According to r2SCAN+rVV10, tetragonal titanium chromium nitride TiCrN₂ (P4/mmm, tetragonal) (-2.4% biaxial strain in the (110) plane) has a net magnetization of 0.62 μ_B/atom.
According to DFT (LDA), hexagonal intermetallic CaPb₉Co₂ (P6/mmm, hexagonal) has a net magnetization of 0.00 μ_B/atom.
According to DFT (LDA), tetragonal intermetallic Fe₂PtCo (I4/mmm, tetragonal) has a net magnetization of 1.70 μ_B/atom.
According to DFT-PBEsol, cubic intermetallic MnHg (Pm3̄m, cubic) (on the lattice of MnZn) has a net magnetization of 1.31 μ_B/atom.
At the PBE+U level, triclinic cobalt zinc titanium oxide CoZnTi₂O₆ (P1, triclinic) shows a net magnetization of 0.30 μ_B/atom.
At the rVV10 level, MnCoNiGe (F-43m) shows a net magnetization of 1.20 μ_B/atom. When MnCoNiGe (alloy, Fm-3m) is measured, the saturation moment per atom is 1.025 μB (5 K, magnetisation isotherm to 50 kOe).
According to DFT-PBEsol, cubic Heusler Mn3Ge (Fm-3m) (remark: doubtful) has a net magnetization of 0.26 μ_B/atom. In the lab, Mn3Ge (D0_22, I4/mmm) shows a saturation moment per atom of 0.23 μB (298 K, composition Mn3.4Ge).
At the AM05 level, KTiSe2 (R3m) shows a net magnetization of 0.17 μ_B/atom.